Computed values

Mo1 N2 (P63/mmc) / r2SCAN (remark: without LO-TO splitting) / highest optical phonon frequency at Γ 1124 cm⁻¹
TlYbS2 (R-3m) / r2SCAN (remark: without LO-TO splitting) / highest optical phonon frequency at Γ 247 cm⁻¹
brownmillerite Sr2Fe2O5 (Pbcm) / r2SCAN+U (remark: without LO-TO splitting) / highest optical phonon frequency at Γ 705 cm⁻¹; vs lab value: Sr2Fe2O5 (Ima2): highest zone-centre phonon 660 cm⁻¹ (Raman)
As2 C1 O5 (P1) / r2SCAN+rVV10 (remark: without LO-TO splitting) / highest optical phonon frequency at Γ 1647 cm⁻¹
N2 Nb1 Ti1 (P4/mmm) / r2SCAN (remark: has imaginary modes; without LO-TO splitting) / highest optical phonon frequency at Γ 532 cm⁻¹
Ag3 F6 Mg1 (P21/c) / r2SCAN (remark: without LO-TO splitting) / highest optical phonon frequency at Γ 468 cm⁻¹
C16H12Cl2CoN8 (P-1) / r2SCAN+rVV10 (remark: without LO-TO splitting) / highest optical phonon frequency at Γ 3198 cm⁻¹
Fe1 Ga2 Zr6 (P-62m) / r2SCAN (remark: without LO-TO splitting) / highest optical phonon frequency at Γ 215 cm⁻¹
C1 O5 Sb2 (Cm) / r2SCAN+rVV10 (remark: without LO-TO splitting) / highest optical phonon frequency at Γ 1500 cm⁻¹
Cd1 Hg1 O2 (C2/m) / r2SCAN (remark: without LO-TO splitting) / highest optical phonon frequency at Γ 644 cm⁻¹
C4H10CaN2O5 (P-1) / r2SCAN+rVV10 (remark: without LO-TO splitting) / highest optical phonon frequency at Γ 3556 cm⁻¹
Ba1 Pb5 S6 (C2/m) / r2SCAN+rVV10 (remark: without LO-TO splitting) / highest optical phonon frequency at Γ 244 cm⁻¹
Pd1 S1 Sn1 (P213) / r2SCAN (remark: without LO-TO splitting) / highest optical phonon frequency at Γ 293 cm⁻¹
Dy2 O7 Ti2 (Fd-3m) / r2SCAN (remark: without LO-TO splitting) / highest optical phonon frequency at Γ 786 cm⁻¹
Ti2Ni2GaBi (I-42d) / r2SCAN (remark: without LO-TO splitting) / highest optical phonon frequency at Γ 286 cm⁻¹
spodiosite-type Ca2(AsO4)Cl / r2SCAN (remark: without LO-TO splitting) / highest optical phonon frequency at Γ 876 cm⁻¹